DFT-r2SCAN run on Zn₂Rh₃Hf in P3̄m1, No. 164 finished: plasma energy = 4.1 eV, root mean square Fermi speed = 0.55 ×10⁶ m/s, coupling weighted logarithmic mean phonon energy = 15 meV, coupling weighted root mean square phonon energy = 18 meV, lambda times mean square phonon energy = 44 meV², phonon energy below which half of lambda lies = 16 meV
DFT-r2SCAN run on SnLa₃Te₂ in Immm, No. 71 finished: plasma energy = 3.2 eV, root mean square Fermi speed = 0.60 ×10⁶ m/s, states of both spins at Fermi level = 0.37 per eV per atom, electron phonon coupling lambda = 0.20, transport electron phonon coupling = 0.24, phonon energy below which half of the transport coupling lies = 14 meV
DFT-r2SCAN run on Ru₂BaP₂ in I4/mmm, No. 139 finished: plasma energy = 3.3 eV, root mean square Fermi speed = 0.51 ×10⁶ m/s, states of both spins at Fermi level = 0.33 per eV per atom, electron phonon coupling lambda = 0.23, transport electron phonon coupling = 0.24, phonon energy below which half of the transport coupling lies = 19 meV
PBEsol with spin–orbit coupling run on CuYSb₂ in P4/nmm, No. 129 finished: plasma energy = 4.9 eV, root mean square Fermi speed = 0.88 ×10⁶ m/s, states of both spins at Fermi level = 0.26 per eV per atom, electron phonon coupling lambda = 0.33, transport electron phonon coupling = 0.36, phonon energy below which half of the transport coupling lies = 14 meV
DFT-r2SCAN run on Nd4MgIr in F-43m finished: plasma energy = 1.8 eV, root mean square Fermi speed = 0.20 ×10⁶ m/s, states of both spins at Fermi level = 0.86 per eV per atom, electron phonon coupling lambda = 0.53, transport electron phonon coupling = 0.55, phonon energy below which half of the transport coupling lies = 8.1 meV
DFT-r2SCAN run on half-Heusler MgPdSb in F-43m finished: plasma energy = 6.3 eV, root mean square Fermi speed = 0.89 ×10⁶ m/s, states of both spins at Fermi level = 0.40 per eV per atom, electron phonon coupling lambda = 0.35, transport electron phonon coupling = 0.35, phonon energy below which half of the transport coupling lies = 15 meV
DFT-r2SCAN run on Ti₈ON₇ in Fm3̄m, No. 225 finished: plasma energy = 4.6 eV, root mean square Fermi speed = 0.45 ×10⁶ m/s, states of both spins at Fermi level = 0.38 per eV per atom, electron phonon coupling lambda = 0.66, transport electron phonon coupling = 0.73, phonon energy below which half of the transport coupling lies = 31 meV
DFT-PBEsol run on EuNi2Si2 in I4/mmm finished: plasma energy (carriers by spin, each) = 2.8 eV, states at Fermi level (carriers by spin, each) = 0.49 per eV per atom, electron phonon coupling lambda (carriers by spin, each) = 0.28, transport electron phonon coupling (carriers by spin, each) = 0.32
PBEsol with spin–orbit coupling run on ordered ZrSb₀.₅P₀.₅ in P6₃/mmc, No. 194 finished: plasma energy = 2.3 eV, root mean square Fermi speed = 0.41 ×10⁶ m/s, states of both spins at Fermi level = 0.26 per eV per atom, electron phonon coupling lambda = 0.13, transport electron phonon coupling = 0.15, phonon energy below which half of the transport coupling lies = 22 meV
DFT-r2SCAN run on AuPtSc₂Ge₂ in P3m1, No. 156 finished: plasma energy = 3.8 eV, root mean square Fermi speed = 0.59 ×10⁶ m/s, coupling weighted logarithmic mean phonon energy = 13 meV, coupling weighted root mean square phonon energy = 18 meV, lambda times mean square phonon energy = 92 meV², phonon energy below which half of lambda lies = 14 meV
DFT-r2SCAN run on Rh₆SrSiAs₃ in P6̄m2, No. 187 finished: plasma energy (a) = 3.5 eV, plasma energy (c) = 3.2 eV
DFT-r2SCAN run on AlNi₄Zr₅ in P4/m, No. 83 finished: plasma energy = 2.7 eV, root mean square Fermi speed = 0.28 ×10⁶ m/s, states of both spins at Fermi level = 0.62 per eV per atom, electron phonon coupling lambda = 0.49, transport electron phonon coupling = 0.49, phonon energy below which half of the transport coupling lies = 14 meV
DFT-r2SCAN run on PtLa₅Se₄ in I4/mmm, No. 139 finished: plasma energy (a) = 3.3 eV, plasma energy (c) = 2.4 eV
DFT-r2SCAN run on delta-Al₃Ni₂ finished: plasma energy = 5.4 eV, root mean square Fermi speed = 0.79 ×10⁶ m/s, states of both spins at Fermi level = 0.24 per eV per atom, electron phonon coupling lambda = 0.13, transport electron phonon coupling = 0.14, phonon energy below which half of the transport coupling lies = 28 meV
PBEsol with spin–orbit coupling run on AgYSb₂ in P4/nmm, No. 129 finished: plasma energy = 4.3 eV, root mean square Fermi speed = 0.76 ×10⁶ m/s, states of both spins at Fermi level = 0.29 per eV per atom, electron phonon coupling lambda = 0.32, transport electron phonon coupling = 0.38, phonon energy below which half of the transport coupling lies = 15 meV
DFT-r2SCAN run on Pt in Fm-3m finished: plasma energy = 8.9 eV, root mean square Fermi speed = 0.48 ×10⁶ m/s, states of both spins at Fermi level = 2.02 per eV per atom, electron phonon coupling lambda = 0.61, transport electron phonon coupling = 0.67, phonon energy below which half of the transport coupling lies = 11 meV; vs experimental value: plasma energy 6.6 eV (300 K, infrared Drude fit), electron–phonon coupling constant 0.6 (empirical, from tunnelling, Tc and specific heat)
DFT-r2SCAN run on Cu₂Sc in I4/mmm, No. 139 finished: plasma energy (a) = 5.0 eV, plasma energy (c) = 4.2 eV
PBEsol with spin–orbit coupling run on purple plague (gold dialuminide) finished: plasma energy = 7.0 eV, root mean square Fermi speed = 1.05 ×10⁶ m/s, states of both spins at Fermi level = 0.31 per eV per atom, electron phonon coupling lambda = 0.33, transport electron phonon coupling = 0.30, phonon energy below which half of the transport coupling lies = 28 meV
DFT-r2SCAN run on YPt₂B₂C (yttrium platinum borocarbide) in I4/mmm, No. 139 finished: plasma energy = 5.3 eV, root mean square Fermi speed = 0.59 ×10⁶ m/s, coupling weighted logarithmic mean phonon energy = 19 meV, coupling weighted root mean square phonon energy = 36 meV, lambda times mean square phonon energy = 1700 meV², phonon energy below which half of lambda lies = 15 meV
DFT-PBEsol run on MnRh4 in I4/m finished: plasma energy (carriers by spin, each) = 3.3 eV, states at Fermi level (carriers by spin, each) = 0.60 per eV per atom, electron phonon coupling lambda (carriers by spin, each) = 0.45, transport electron phonon coupling (carriers by spin, each) = 0.45
DFT-r2SCAN run on In₂Pd₈S in P4/mmm, No. 123 finished: plasma energy (a) = 3.2 eV, plasma energy (c) = 2.7 eV
DFT-r2SCAN run on Rh₂SrP₂ in I4/mmm, No. 139 finished: plasma energy = 4.3 eV, root mean square Fermi speed = 0.49 ×10⁶ m/s, coupling weighted logarithmic mean phonon energy = 16 meV, coupling weighted root mean square phonon energy = 22 meV, lambda times mean square phonon energy = 290 meV², phonon energy below which half of lambda lies = 16 meV
DFT-r2SCAN run on palladium cobalt oxide delafossite finished: plasma energy = 3.8 eV, root mean square Fermi speed = 0.67 ×10⁶ m/s, coupling weighted logarithmic mean phonon energy = 21 meV, coupling weighted root mean square phonon energy = 29 meV, lambda times mean square phonon energy = 52 meV², phonon energy below which half of lambda lies = 18 meV; vs experimental value: plasma energy 4.09 eV (single crystal, in the basal plane, Drude fit to the optical conductivity)
DFT-r2SCAN run on L21 InPd₂Tm finished: plasma energy = 6.2 eV, root mean square Fermi speed = 0.78 ×10⁶ m/s, states of both spins at Fermi level = 0.45 per eV per atom, electron phonon coupling lambda = 0.51, transport electron phonon coupling = 0.58, phonon energy below which half of the transport coupling lies = 7.8 meV
DFT-r2SCAN run on NbTiC₂ in P4/mmm, No. 123 finished: plasma energy = 6.1 eV, root mean square Fermi speed = 0.71 ×10⁶ m/s, states of both spins at Fermi level = 0.30 per eV per atom, electron phonon coupling lambda = 0.57, transport electron phonon coupling = 0.72, phonon energy below which half of the transport coupling lies = 30 meV
DFT-r2SCAN run on Nb2AuSn in I4/mmm finished: plasma energy = 4.6 eV, root mean square Fermi speed = 0.71 ×10⁶ m/s, states of both spins at Fermi level = 0.30 per eV per atom, electron phonon coupling lambda = 0.23, transport electron phonon coupling = 0.24, phonon energy below which half of the transport coupling lies = 16 meV
DFT-r2SCAN run on Heusler SnCuRh₂ in Fm3̄m, No. 225 finished: plasma energy = 5.1 eV, root mean square Fermi speed = 0.60 ×10⁶ m/s, states of both spins at Fermi level = 0.40 per eV per atom, electron phonon coupling lambda = 0.10, transport electron phonon coupling = 0.11, phonon energy below which half of the transport coupling lies = 15 meV
DFT-r2SCAN run on Heusler GaZrNi₂ in Fm3̄m, No. 225 finished: plasma energy = 4.2 eV, root mean square Fermi speed = 0.35 ×10⁶ m/s, coupling weighted logarithmic mean phonon energy = 5.3 meV, coupling weighted root mean square phonon energy = 9.3 meV, lambda times mean square phonon energy = 150 meV², phonon energy below which half of lambda lies = 5.4 meV
DFT-r2SCAN run on Al₄NiYGe₂ in R3̄m, No. 166 finished: plasma energy = 3.5 eV, root mean square Fermi speed = 0.75 ×10⁶ m/s, states of both spins at Fermi level = 0.15 per eV per atom, electron phonon coupling lambda = 0.18, transport electron phonon coupling = 0.17, phonon energy below which half of the transport coupling lies = 27 meV
DFT-r2SCAN run on Sc₈N₅ in R3̄m, No. 166 finished: plasma energy = 3.1 eV, root mean square Fermi speed = 0.33 ×10⁶ m/s, coupling weighted logarithmic mean phonon energy = 33 meV, coupling weighted root mean square phonon energy = 39 meV, lambda times mean square phonon energy = 490 meV², phonon energy below which half of lambda lies = 34 meV
DFT-r2SCAN run on RuYSi in Pnma, No. 62 finished: plasma energy (a) = 2.0 eV, plasma energy (b) = 3.7 eV, plasma energy (c) = 2.9 eV
DFT-r2SCAN run on alpha′-InAg₃ finished: plasma energy = 8.6 eV, root mean square Fermi speed = 1.34 ×10⁶ m/s, coupling weighted logarithmic mean phonon energy = 8.5 meV, coupling weighted root mean square phonon energy = 10 meV, lambda times mean square phonon energy = 39 meV², phonon energy below which half of lambda lies = 9.0 meV